* tetragonal NiFe2O4 (nickel ferrite) in P4122, temperature: 300, grain: 20: r2SCAN+U (remark: without scattering by spins) lattice thermal conductivity in its best direction at 300 K by the Boltzmann equation in r2SCAN+U 28.32 W/(m K), mean lattice thermal conductivity with one isotope of each element at 300 K by the Boltzmann equation in r2SCAN+U 27.22 W/(m K), lattice thermal conductivity along a at 300 K by the Boltzmann equation in r2SCAN+U 26.32 W/(m K), lattice thermal conductivity along b at 300 K by the Boltzmann equation in r2SCAN+U 26.32 W/(m K), lattice thermal conductivity along c at 300 K by the Boltzmann equation in r2SCAN+U 28.32 W/(m K); vs measured: NiFe2O4 (inverse spinel, Fd-3m): thermal conductivity 3.8 W/(m K) (298 K, approximate value)
* orthorhombic MgV4O10 in Amm2, temperature: 300: r2SCAN+U (remark: without scattering by spins) lattice thermal conductivity in its best direction at 300 K by the Boltzmann equation in r2SCAN+U 3.70 W/(m K), mean lattice thermal conductivity with one isotope of each element at 300 K by the Boltzmann equation in r2SCAN+U 2.92 W/(m K), lattice thermal conductivity along a at 300 K by the Boltzmann equation in r2SCAN+U 3.33 W/(m K), lattice thermal conductivity along b at 300 K by the Boltzmann equation in r2SCAN+U 3.70 W/(m K)
* monoclinic Sc2VO4 in C2/m, temperature: 300: r2SCAN+U (remark: without scattering by spins) lattice thermal conductivity in its best direction at 300 K by the Boltzmann equation in r2SCAN+U 20.34 W/(m K), mean lattice thermal conductivity with one isotope of each element at 300 K by the Boltzmann equation in r2SCAN+U 16.86 W/(m K), lattice thermal conductivity along a at 300 K by the Boltzmann equation in r2SCAN+U 13.11 W/(m K), lattice thermal conductivity along b at 300 K by the Boltzmann equation in r2SCAN+U 20.34 W/(m K), lattice thermal conductivity along c at 300 K by the Boltzmann equation in r2SCAN+U 17.10 W/(m K)
* BaSr2Y2Cu2PtO10 in C2/m, temperature: 300, grain: 20: r2SCAN+U (remark: without scattering by spins) lattice thermal conductivity in its best direction at 300 K by the Boltzmann equation in r2SCAN+U 1.76 W/(m K), mean lattice thermal conductivity with one isotope of each element at 300 K by the Boltzmann equation in r2SCAN+U 1.58 W/(m K), lattice thermal conductivity along a at 300 K by the Boltzmann equation in r2SCAN+U 1.52 W/(m K), lattice thermal conductivity along b at 300 K by the Boltzmann equation in r2SCAN+U 1.63 W/(m K), lattice thermal conductivity along c at 300 K by the Boltzmann equation in r2SCAN+U 1.67 W/(m K)
* rhombohedral MgNiGe2O6 in R3, temperature: 300, grain: 50: r2SCAN+U (remark: without scattering by spins) lattice thermal conductivity in its best direction at 300 K by the Boltzmann equation in r2SCAN+U 17.25 W/(m K), mean lattice thermal conductivity with one isotope of each element at 300 K by the Boltzmann equation in r2SCAN+U 16.89 W/(m K), lattice thermal conductivity along a at 300 K by the Boltzmann equation in r2SCAN+U 17.25 W/(m K), lattice thermal conductivity along b at 300 K by the Boltzmann equation in r2SCAN+U 17.25 W/(m K), lattice thermal conductivity along c at 300 K by the Boltzmann equation in r2SCAN+U 14.99 W/(m K)
* monoclinic VSCl in C2/m, temperature: 300: r2SCAN+U+rVV10 (remark: without scattering by spins) lattice thermal conductivity in its best direction at 300 K by the Boltzmann equation in r2SCAN+U 20.89 W/(m K), mean lattice thermal conductivity with one isotope of each element at 300 K by the Boltzmann equation in r2SCAN+U 11.89 W/(m K), lattice thermal conductivity along a at 300 K by the Boltzmann equation in r2SCAN+U 1.80 W/(m K), lattice thermal conductivity along b at 300 K by the Boltzmann equation in r2SCAN+U 20.89 W/(m K), lattice thermal conductivity along c at 300 K by the Boltzmann equation in r2SCAN+U 12.87 W/(m K)
* GdTa3O9 in P21/m, temperature: 300: r2SCAN+U (remark: without scattering by spins) lattice thermal conductivity in its best direction at 300 K by the Boltzmann equation in r2SCAN+U 8.42 W/(m K), mean lattice thermal conductivity with one isotope of each element at 300 K by the Boltzmann equation in r2SCAN+U 6.83 W/(m K), lattice thermal conductivity along a at 300 K by the Boltzmann equation in r2SCAN+U 6.33 W/(m K), lattice thermal conductivity along b at 300 K by the Boltzmann equation in r2SCAN+U 8.42 W/(m K), lattice thermal conductivity along c at 300 K by the Boltzmann equation in r2SCAN+U 5.85 W/(m K)
* rhombohedral Ni2Ge3O8 in R-3m, temperature: 300: r2SCAN+U (remark: without scattering by spins) lattice thermal conductivity in its best direction at 300 K by the Boltzmann equation in r2SCAN+U 17.84 W/(m K), mean lattice thermal conductivity with one isotope of each element at 300 K by the Boltzmann equation in r2SCAN+U 14.93 W/(m K), lattice thermal conductivity along a at 300 K by the Boltzmann equation in r2SCAN+U 17.84 W/(m K), lattice thermal conductivity along b at 300 K by the Boltzmann equation in r2SCAN+U 17.84 W/(m K), lattice thermal conductivity along c at 300 K by the Boltzmann equation in r2SCAN+U 7.97 W/(m K)
* popovite (Cu5O2(AsO4)2), temperature: 300: r2SCAN+U (remark: without scattering by spins) lattice thermal conductivity in its best direction at 300 K by the Boltzmann equation in r2SCAN+U 2.89 W/(m K), mean lattice thermal conductivity with one isotope of each element at 300 K by the Boltzmann equation in r2SCAN+U 1.93 W/(m K), lattice thermal conductivity along a at 300 K by the Boltzmann equation in r2SCAN+U 1.40 W/(m K), lattice thermal conductivity along b at 300 K by the Boltzmann equation in r2SCAN+U 2.25 W/(m K), lattice thermal conductivity along c at 300 K by the Boltzmann equation in r2SCAN+U 1.68 W/(m K)
* monoclinic Cu3SiO5 in C2/m, temperature: 300: r2SCAN+U (remark: without scattering by spins) lattice thermal conductivity in its best direction at 300 K by the Boltzmann equation in r2SCAN+U 7.11 W/(m K), mean lattice thermal conductivity with one isotope of each element at 300 K by the Boltzmann equation in r2SCAN+U 4.37 W/(m K), lattice thermal conductivity along a at 300 K by the Boltzmann equation in r2SCAN+U 4.35 W/(m K), lattice thermal conductivity along b at 300 K by the Boltzmann equation in r2SCAN+U 3.37 W/(m K), lattice thermal conductivity along c at 300 K by the Boltzmann equation in r2SCAN+U 6.86 W/(m K)
* MnVO4 in Cmcm, temperature: 300: r2SCAN+U (remark: without scattering by spins) lattice thermal conductivity in its best direction at 300 K by the Boltzmann equation in r2SCAN+U 7.11 W/(m K), mean lattice thermal conductivity with one isotope of each element at 300 K by the Boltzmann equation in r2SCAN+U 6.45 W/(m K), lattice thermal conductivity along a at 300 K by the Boltzmann equation in r2SCAN+U 7.11 W/(m K), lattice thermal conductivity along b at 300 K by the Boltzmann equation in r2SCAN+U 5.19 W/(m K), lattice thermal conductivity along c at 300 K by the Boltzmann equation in r2SCAN+U 7.04 W/(m K)
* monoclinic ZnFeF4 in P2/c, temperature: 300, grain: 20: r2SCAN+U (remark: without scattering by spins) lattice thermal conductivity in its best direction at 300 K by the Boltzmann equation in r2SCAN+U 2.83 W/(m K), mean lattice thermal conductivity with one isotope of each element at 300 K by the Boltzmann equation in r2SCAN+U 2.70 W/(m K), lattice thermal conductivity along a at 300 K by the Boltzmann equation in r2SCAN+U 2.80 W/(m K), lattice thermal conductivity along b at 300 K by the Boltzmann equation in r2SCAN+U 2.73 W/(m K), lattice thermal conductivity along c at 300 K by the Boltzmann equation in r2SCAN+U 2.56 W/(m K)
* orthorhombic LaMoO3 in Pnma, temperature: 300: r2SCAN+U (remark: without scattering by spins) lattice thermal conductivity in its best direction at 300 K by the Boltzmann equation in r2SCAN+U 5.42 W/(m K), mean lattice thermal conductivity with one isotope of each element at 300 K by the Boltzmann equation in r2SCAN+U 5.28 W/(m K), lattice thermal conductivity along a at 300 K by the Boltzmann equation in r2SCAN+U 5.28 W/(m K), lattice thermal conductivity along b at 300 K by the Boltzmann equation in r2SCAN+U 5.01 W/(m K), lattice thermal conductivity along c at 300 K by the Boltzmann equation in r2SCAN+U 5.42 W/(m K)
* monoclinic Cu2CoSiO5 in C2/c, temperature: 300: r2SCAN+U (remark: without scattering by spins) lattice thermal conductivity in its best direction at 300 K by the Boltzmann equation in r2SCAN+U 2.63 W/(m K), mean lattice thermal conductivity with one isotope of each element at 300 K by the Boltzmann equation in r2SCAN+U 1.85 W/(m K), lattice thermal conductivity along a at 300 K by the Boltzmann equation in r2SCAN+U 1.64 W/(m K), lattice thermal conductivity along b at 300 K by the Boltzmann equation in r2SCAN+U 1.30 W/(m K), lattice thermal conductivity along c at 300 K by the Boltzmann equation in r2SCAN+U 2.57 W/(m K)
* monoclinic Ti2VO4 in C2/m, temperature: 300: r2SCAN+U (remark: without scattering by spins) lattice thermal conductivity in its best direction at 300 K by the Boltzmann equation in r2SCAN+U 22.11 W/(m K), mean lattice thermal conductivity with one isotope of each element at 300 K by the Boltzmann equation in r2SCAN+U 19.20 W/(m K), lattice thermal conductivity along a at 300 K by the Boltzmann equation in r2SCAN+U 13.92 W/(m K), lattice thermal conductivity along b at 300 K by the Boltzmann equation in r2SCAN+U 20.90 W/(m K), lattice thermal conductivity along c at 300 K by the Boltzmann equation in r2SCAN+U 21.69 W/(m K)
* O'3-sodium nickel oxide, temperature: 300, grain: 1: r2SCAN+U (remark: without scattering by spins) lattice thermal conductivity in its best direction at 300 K by the Boltzmann equation in r2SCAN+U 30.23 W/(m K), mean lattice thermal conductivity with one isotope of each element at 300 K by the Boltzmann equation in r2SCAN+U 17.59 W/(m K), lattice thermal conductivity along a at 300 K by the Boltzmann equation in r2SCAN+U 13.20 W/(m K), lattice thermal conductivity along b at 300 K by the Boltzmann equation in r2SCAN+U 30.23 W/(m K), lattice thermal conductivity along c at 300 K by the Boltzmann equation in r2SCAN+U 8.61 W/(m K)
* Cu2VO3(AsO4) in Cc, temperature: 300: r2SCAN+U (remark: without scattering by spins) lattice thermal conductivity in its best direction at 300 K by the Boltzmann equation in r2SCAN+U 1.47 W/(m K), mean lattice thermal conductivity with one isotope of each element at 300 K by the Boltzmann equation in r2SCAN+U 1.20 W/(m K), lattice thermal conductivity along a at 300 K by the Boltzmann equation in r2SCAN+U 0.86 W/(m K), lattice thermal conductivity along b at 300 K by the Boltzmann equation in r2SCAN+U 1.37 W/(m K), lattice thermal conductivity along c at 300 K by the Boltzmann equation in r2SCAN+U 1.47 W/(m K)
* rhombohedral Mg2Ni3O8 in R-3m, temperature: 300: r2SCAN+U lattice thermal conductivity in its best direction at 300 K by the Boltzmann equation in r2SCAN+U 44.37 W/(m K), mean lattice thermal conductivity with one isotope of each element at 300 K by the Boltzmann equation in r2SCAN+U 34.96 W/(m K), share of the heat-carrying phonons' scattering that is by four-phonon collisions at 300 K by the Boltzmann equation in r2SCAN+U 2.9 %, free path beyond which half of the heat is carried at 300 K by the Boltzmann equation in r2SCAN+U 84.2 nm, lattice thermal conductivity along a at 300 K by the Boltzmann equation in r2SCAN+U 44.37 W/(m K), lattice thermal conductivity along b at 300 K by the Boltzmann equation in r2SCAN+U 44.37 W/(m K)
* orthorhombic RhBr3 (rhodium(III) bromide) in Pnma: r2SCAN+U+rVV10 lattice thermal conductivity in its best direction at 300 K by the Boltzmann equation in r2SCAN+U 14.43 W/(m K)
* spinel cobalt gallate, temperature: 300: r2SCAN+U (remark: without scattering by spins) lattice thermal conductivity in its best direction at 300 K by the Boltzmann equation in r2SCAN+U 24.18 W/(m K), mean lattice thermal conductivity with one isotope of each element at 300 K by the Boltzmann equation in r2SCAN+U 24.32 W/(m K), lattice thermal conductivity along a at 300 K by the Boltzmann equation in r2SCAN+U 24.18 W/(m K), lattice thermal conductivity along b at 300 K by the Boltzmann equation in r2SCAN+U 24.18 W/(m K), lattice thermal conductivity along c at 300 K by the Boltzmann equation in r2SCAN+U 24.18 W/(m K); vs measured: thermal conductivity 13.4 W/(m K) (spinel, single crystal, 298 K)
* orthorhombic dysprosium chromite, temperature: 300, grain: 50: r2SCAN+U (remark: without scattering by spins) lattice thermal conductivity in its best direction at 300 K by the Boltzmann equation in r2SCAN+U 10.24 W/(m K), mean lattice thermal conductivity with one isotope of each element at 300 K by the Boltzmann equation in r2SCAN+U 9.83 W/(m K), lattice thermal conductivity along a at 300 K by the Boltzmann equation in r2SCAN+U 9.43 W/(m K), lattice thermal conductivity along b at 300 K by the Boltzmann equation in r2SCAN+U 10.24 W/(m K), lattice thermal conductivity along c at 300 K by the Boltzmann equation in r2SCAN+U 9.64 W/(m K)
* CdI2-type nickel dioxide: r2SCAN+U+rVV10 lattice thermal conductivity in its best direction at 300 K by the Boltzmann equation in r2SCAN+U 416.44 W/(m K)
* tondiite (Cu3Mg(OH)6Cl2), temperature: 300, grain: 50: r2SCAN+U (remark: without scattering by spins) lattice thermal conductivity in its best direction at 300 K by the Boltzmann equation in r2SCAN+U 7.97 W/(m K), mean lattice thermal conductivity with one isotope of each element at 300 K by the Boltzmann equation in r2SCAN+U 6.47 W/(m K), lattice thermal conductivity along a at 300 K by the Boltzmann equation in r2SCAN+U 5.56 W/(m K), lattice thermal conductivity along b at 300 K by the Boltzmann equation in r2SCAN+U 5.56 W/(m K), lattice thermal conductivity along c at 300 K by the Boltzmann equation in r2SCAN+U 7.97 W/(m K)
* alpha-Fe2O3 in R-3c, temperature: 300: r2SCAN+U (remark: without scattering by spins) lattice thermal conductivity in its best direction at 300 K by the Boltzmann equation in r2SCAN+U 15.27 W/(m K), mean lattice thermal conductivity with one isotope of each element at 300 K by the Boltzmann equation in r2SCAN+U 14.64 W/(m K), lattice thermal conductivity along a at 300 K by the Boltzmann equation in r2SCAN+U 14.26 W/(m K), lattice thermal conductivity along b at 300 K by the Boltzmann equation in r2SCAN+U 14.26 W/(m K), lattice thermal conductivity along c at 300 K by the Boltzmann equation in r2SCAN+U 15.27 W/(m K); vs measured: thermal conductivity 14.7 W/(m K) (hematite, in the basal plane, 298 K), thermal conductivity 12.1 W/(m K) (haematite, single crystal, along c, 298 K)
* NiO in Fm-3m, temperature: 300: r2SCAN+U (remark: without scattering by spins) lattice thermal conductivity in its best direction at 300 K by the Boltzmann equation in r2SCAN+U 42.14 W/(m K), mean lattice thermal conductivity with one isotope of each element at 300 K by the Boltzmann equation in r2SCAN+U 43.85 W/(m K), lattice thermal conductivity along a at 300 K by the Boltzmann equation in r2SCAN+U 42.14 W/(m K), lattice thermal conductivity along b at 300 K by the Boltzmann equation in r2SCAN+U 42.14 W/(m K), lattice thermal conductivity along c at 300 K by the Boltzmann equation in r2SCAN+U 42.14 W/(m K); vs measured: thermal conductivity 45 W/(m K) (298 K), thermal conductivity 30 W/(m K) (300 K)
* trigonal Bi2NiO6 in P312, temperature: 300, grain: 20: r2SCAN+U lattice thermal conductivity in its best direction at 300 K by the Boltzmann equation in r2SCAN+U 4.96 W/(m K), mean lattice thermal conductivity with one isotope of each element at 300 K by the Boltzmann equation in r2SCAN+U 4.26 W/(m K), share of the heat-carrying phonons' scattering that is by four-phonon collisions at 300 K by the Boltzmann equation in r2SCAN+U 10.4 %, free path beyond which half of the heat is carried at 300 K by the Boltzmann equation in r2SCAN+U 16.5 nm, lattice thermal conductivity along a at 300 K by the Boltzmann equation in r2SCAN+U 3.89 W/(m K), lattice thermal conductivity along b at 300 K by the Boltzmann equation in r2SCAN+U 3.89 W/(m K)
* antipovite (Cu5O2(PO4)2), temperature: 300: r2SCAN+U (remark: without scattering by spins) lattice thermal conductivity in its best direction at 300 K by the Boltzmann equation in r2SCAN+U 2.16 W/(m K), mean lattice thermal conductivity with one isotope of each element at 300 K by the Boltzmann equation in r2SCAN+U 1.63 W/(m K), lattice thermal conductivity along a at 300 K by the Boltzmann equation in r2SCAN+U 1.83 W/(m K), lattice thermal conductivity along b at 300 K by the Boltzmann equation in r2SCAN+U 1.70 W/(m K), lattice thermal conductivity along c at 300 K by the Boltzmann equation in r2SCAN+U 1.51 W/(m K)
* monoclinic Mn3(SeO3)4 in P21/c, temperature: 300: r2SCAN+U (remark: without scattering by spins) lattice thermal conductivity in its best direction at 300 K by the Boltzmann equation in r2SCAN+U 2.58 W/(m K), mean lattice thermal conductivity with one isotope of each element at 300 K by the Boltzmann equation in r2SCAN+U 2.05 W/(m K), lattice thermal conductivity along a at 300 K by the Boltzmann equation in r2SCAN+U 1.75 W/(m K), lattice thermal conductivity along b at 300 K by the Boltzmann equation in r2SCAN+U 1.97 W/(m K), lattice thermal conductivity along c at 300 K by the Boltzmann equation in r2SCAN+U 2.57 W/(m K)
* monoclinic MgFeGe2O6 in C2/c, temperature: 300: r2SCAN+U (remark: without scattering by spins) lattice thermal conductivity in its best direction at 300 K by the Boltzmann equation in r2SCAN+U 12.45 W/(m K), mean lattice thermal conductivity with one isotope of each element at 300 K by the Boltzmann equation in r2SCAN+U 8.97 W/(m K), lattice thermal conductivity along a at 300 K by the Boltzmann equation in r2SCAN+U 7.31 W/(m K), lattice thermal conductivity along b at 300 K by the Boltzmann equation in r2SCAN+U 7.25 W/(m K), lattice thermal conductivity along c at 300 K by the Boltzmann equation in r2SCAN+U 11.09 W/(m K)
* LiNi4O8 in C2/m, temperature: 300: r2SCAN+U (remark: without scattering by spins) lattice thermal conductivity in its best direction at 300 K by the Boltzmann equation in r2SCAN+U 11.03 W/(m K), mean lattice thermal conductivity with one isotope of each element at 300 K by the Boltzmann equation in r2SCAN+U 7.49 W/(m K), lattice thermal conductivity along a at 300 K by the Boltzmann equation in r2SCAN+U 11.03 W/(m K), lattice thermal conductivity along b at 300 K by the Boltzmann equation in r2SCAN+U 10.48 W/(m K), lattice thermal conductivity along c at 300 K by the Boltzmann equation in r2SCAN+U 3.72 W/(m K)
* wakefieldite (yttrium orthovanadate), temperature: 300: r2SCAN+U lattice thermal conductivity in its best direction at 300 K by the Boltzmann equation in r2SCAN+U 11.54 W/(m K), mean lattice thermal conductivity with one isotope of each element at 300 K by the Boltzmann equation in r2SCAN+U 9.33 W/(m K), share of the heat-carrying phonons' scattering that is by four-phonon collisions at 300 K by the Boltzmann equation in r2SCAN+U 7.0 %, free path beyond which half of the heat is carried at 300 K by the Boltzmann equation in r2SCAN+U 24.5 nm, lattice thermal conductivity along a at 300 K by the Boltzmann equation in r2SCAN+U 8.20 W/(m K), lattice thermal conductivity along b at 300 K by the Boltzmann equation in r2SCAN+U 8.20 W/(m K); vs measured: thermal conductivity 8.9 W/(m K) (in the basal plane, 295 K, quasi-one-dimensional flash method)
* rhombohedral Mg3WO6 in R-3, temperature: 300, grain: 20: r2SCAN+U lattice thermal conductivity in its best direction at 300 K by the Boltzmann equation in r2SCAN+U 3.81 W/(m K), mean lattice thermal conductivity with one isotope of each element at 300 K by the Boltzmann equation in r2SCAN+U 3.68 W/(m K), share of the heat-carrying phonons' scattering that is by four-phonon collisions at 300 K by the Boltzmann equation in r2SCAN+U 8.2 %, free path beyond which half of the heat is carried at 300 K by the Boltzmann equation in r2SCAN+U 29.2 nm, lattice thermal conductivity along a at 300 K by the Boltzmann equation in r2SCAN+U 3.81 W/(m K), lattice thermal conductivity along b at 300 K by the Boltzmann equation in r2SCAN+U 3.81 W/(m K)